When MoIr in P4/mmm is calculated with r²SCAN, the density of states N(E) averaged over approximately EF ± 0.2 eV is 0.468 states/eV per atom, the average vF is 7.855 10⁵ m/s, the Voigt–Reuss–Hill shear modulus is 191.1 GPa, the Hill Young's modulus EH is 481.6 GPa, the single-crystal elastic constant C11 is 672.8 GPa and the single-crystal elastic constant C12 is 96.16 GPa. When CsK2BiF6 in R3 is calculated with PET-MAD-S 1.6 (machine-learned potential), the Voigt–Reuss–Hill shear modulus is 7.91 GPa, the Hill Young's modulus EH is 21.55 GPa, the single-crystal elastic constant C11 is 48.39 GPa, the single-crystal elastic constant C12 is 30.99 GPa, the single-crystal elastic constant C13 is 17.76 GPa and the single-crystal elastic constant C33 is 25.89 GPa. When AgMnO2 in C2/m is calculated with optB86b-vdW+SOC (remark: not the ground state), the magnetic moment is 0.99 μB per atom. We ran Stillinger-Weber (force field) on zinc-blende CdS in F-43m and found that its bulk modulus is 61 GPa. As measured, CdS (greenockite, P63mc) has a bulk modulus of 62.7 GPa (single crystal, 298 K, adiabatic). When AgI in Cmme is calculated with HSE06+D3(BJ), the softest optical mode frequency at q = 0 (negative if unstable) is -37.05 cm-1. When VAl2F4 in I4/mmm is calculated with PBEsol+DMFT, the long-time d-shell moment in the paramagnet (maximum over sites) is 2.934 μ_B and the maximum instantaneous local moment of a d shell is 2.989 μ_B. When CoB in Pnma (-0.8% biaxial strain in the (001) plane) is calculated with MACE-MPA-0 (machine-learned potential), the strain energy is 1.496 meV/atom and the average in-plane stress (tensile positive) is -3.888 GPa. We ran r²SCAN-L on AgTi4 in I4/mmm (+3% shear, axes [100] and [001]) and found that its density of states N(E) averaged over approximately EF ± 0.2 eV is 1.293 states/eV per atom, its strain energy is 3.233 meV/atom and its shearing stress (τ) is 2.080 GPa. We ran SCAN0 on LaAlTe2 in Pm (-2.4% uniaxial strain along [001]) and found that its calculated band gap Eg is 1.50 eV. We ran DFT-LDA on BaAgZnGa2 in I-4m2 and found that its ΔHf is -0.34 eV atom⁻¹. We ran r²SCAN+SOC on VPd2 in Immm (under uniaxial strain of -2.4% in the [001] direction) and found that its volume per atom is 14.0 Å^3/atom. Experimentally, unstrained VPd2 (Immm) has a volume of 14.18 Å³/atom (diffraction). When Ni3ZnC in Pm-3m is calculated with WC, the calculated band gap Eg is 0.00 eV. When La2SrIn in P4/mmm is calculated with r²SCAN, the ΔHf is -0.22 eV atom⁻¹. When CaLuLiS3 in C2/m is calculated with HSE, the calculated lowest direct bandgap is 2.799 eV. We ran GGA-PBEsol on Ti3AuN in P63/mmc and found that its softest optical mode frequency at q = 0 (negative if unstable) is 78.30 cm-1, its e-ph resistivity at room temperature (I ∥ ab) is 65.64 micro-ohm cm, its e-ph resistivity at room temperature (I ∥ c) is 41.09 micro-ohm cm, its e-ph coupling constant is 0.387 and its mean free path of electrons at room temperature is 2.881 nm. We ran SevenNet-l3i5 (machine-learned potential) on ZnSiS3 in R-3 and found that its softest optical mode frequency at q = 0 (negative if unstable) is 73.81 cm-1. When InGa5P3Sb3 in P3m1 (-2% (11-20) biaxial strain) is calculated with r²SCAN+D3(BJ), the volume per atom is 24.3 Å^3/atom. When YInSc2Te2 in P4mm (-0.8% (001) biaxial strain) is calculated with r²SCAN, the unit-cell parameter a is 4.396 Å, the lattice parameter c is 8.167 Å, the ρ is 5.776 g/cc, the average nearest-neighbor distance ⟨dNN⟩ is 3.033 Å, the shortest In nearest-neighbour distance is 3.195 Å and the d_max from In to its first coordination shell is 3.963 Å. When SrMoIr in P4/nmm is calculated with PET-OMAD-S (machine-learned potential), the Voigt–Reuss–Hill shear modulus is 32.69 GPa, the Hill Young's modulus EH is 85.79 GPa, the single-crystal elastic constant C11 is 177.9 GPa, the single-crystal elastic constant C12 is 82.89 GPa, the single-crystal elastic constant C13 is 49.99 GPa and the single-crystal elastic constant C33 is 67.63 GPa. When RbBaAs in P4/nmm is calculated with PET-OMat-S+D3(BJ) (machine-learned potential) (remark: without LO-TO splitting), the top zone-centre optical mode is 121 cm-1. We ran r²SCAN on cubic Laves phase Be2Cu and found that its volume per atom is 8.8 Å^3/atom. We ran HSE on Ruddlesden-Popper Sr2TiO4 in I4/mmm (+1.5% shear strain between [001] and [110]) and found that its calculated band gap Eg is 3.49 eV. In the lab, unstrained Sr2TiO4 (I4/mmm) shows a band gap of 3.25 eV (powder, photoelectrochemical photocurrent spectrum). We ran HSE on 2H-SiC in P63mc (-4.5% uniaxial strain along [0001], other dimensions held) and found that its calculated lowest direct bandgap is 4.822 eV. Measurements on unstrained SiC (cubic, F-43m) find a smallest direct gap of 6.0 eV (300 K). When ZnAl2Se4 in P-42m (under uniaxial strain of -0.75% in the [110] direction) is calculated with GGA-PBEsol (remark: without LO-TO splitting), the top zone-centre optical mode is 406 cm-1. We ran mBJ on SrCa2Se3 in P-3m1 and found that its calculated band gap Eg is 2.95 eV. When K2ZnSe2 in Ibam is calculated with vdW-DF2 (remark: without LO-TO splitting), the top zone-centre optical mode is 180 cm-1. We ran PET-MAD-S 1.6 (machine-learned potential) on InGaTeS5 in P1 (remark: without LO-TO splitting) and found that its top zone-centre optical mode is 384 cm-1. We ran DFT-LDA on Zn5SnSi in P4/mmm (in the Pd5SnSi lattice) and found that its density of states N(E) averaged over approximately EF ± 0.2 eV is 0.316 states/eV per atom. We ran r²SCAN+SOC on Sr2Ag3In in Cm (at 3 gigapascals) and found that its density of states N(E) averaged over approximately EF ± 0.2 eV is 0.553 states/eV per atom. We ran DFT-LDA on SnMoTe4 in Cm and found that its density of states N(E) averaged over approximately EF ± 0.2 eV is 0.518 states/eV per atom, its Voigt–Reuss–Hill shear modulus is 16.55 GPa, its Hill Young's modulus EH is 44.22 GPa, its Poisson's ratio (Hill) is 0.336, its aggregate compressional wave velocity VP is 3.037 km s⁻¹ and its polycrystalline transverse sound velocity is 1.509 km s⁻¹. We ran MS2 on CaCuSiGe2 in I4mm and found that its density of states N(E) averaged over approximately EF ± 0.2 eV is 0.215 states/eV per atom. When V3W5 in P4/mmm is calculated with GGA-PBEsol, the density of states N(E) averaged over approximately EF ± 0.2 eV is 0.516 states/eV per atom, the Voigt–Reuss–Hill shear modulus is 105.5 GPa, the Hill Young's modulus EH is 280.9 GPa, the single-crystal elastic constant C11 is 463.9 GPa, the single-crystal elastic constant C12 is 180.3 GPa and the single-crystal elastic constant C13 is 183.1 GPa.